Computed values

Task: estimate the r2SCAN meta-GGA result for Zn3Ge in Pm-3m.
Answer: atomic volume 16 Å3/atom

Experimentally, PbTiO3 (P4mm) has a volume of 12.68 Å³/atom (298 K, diffraction).
Q: What does r2SCAN meta-GGA give for tetragonal PbTiO3 in P4mm?
A: The atomic volume is 13 Å3/atom.